DSH predicts that a Cd dopant on a Ni site in 2H-BaNiO3 (1 out of 6) (remark: doubtful) has a calculated max. energy gap near EF of 1.353 eV. hybrid DFT (HSE06) gives YSc4InN6 (Pm) a calculated max. energy gap near EF of 1.566 eV and a calculated HOMO-LUMO gap of 1.566 eV. In the lab, GaSe (P63/mmc) shows a band gap of 1.94 eV (photoconductivity onset). HISS gives beta-GaSe (P63/mmc) a calculated max. energy gap near EF of 2.200 eV and a calculated HOMO-LUMO gap of 2.200 eV. DFT-PBEsol gives dreyerite (BiVO4) a calculated max. energy gap near EF of 2.538 eV and a calculated HOMO-LUMO gap of 2.538 eV. In experiments on undoped Cs2TeI6 (Fm-3m), the optical gap is 1.59 eV (UV-vis reflectance). DD-RSH-CAM predicts that a neutral I vacancy defect in vacancy-ordered double perovskite Cs2TeI6 (36-site supercell) has a calculated max. energy gap near EF of 1.896 eV, a calculated HOMO-LUMO gap of 1.896 eV, a net μ_spin per cell of 1 μ_B and a maximum spin magnetic moment on a single atom of 0.422 μ_B. DFT (LDA) gives Ga4Al4P7As (R3m) a calculated max. energy gap near EF of 1.059 eV and a calculated HOMO-LUMO gap of 1.059 eV. hybrid DFT (HSE06) gives a neutral Ge vacancy (site 2 of 2) in Ti2Pt2GeSi (R3m) (48-atom cell) a calculated max. energy gap near EF of 0.508 eV and a calculated HOMO-LUMO gap of 0.000 eV. In the lab, undoped Ag3PS4 (Pmn21) shows an optical gap of 2.43 eV (at room temperature, by diffuse reflectance). hybrid DFT (HSE06) predicts that Sb substituting for S (site 2 of 3) in Ag3PS4 (Pmn21) (1 in 16) has a calculated max. energy gap near EF of 1.182 eV and a calculated HOMO-LUMO gap of 0.000 eV.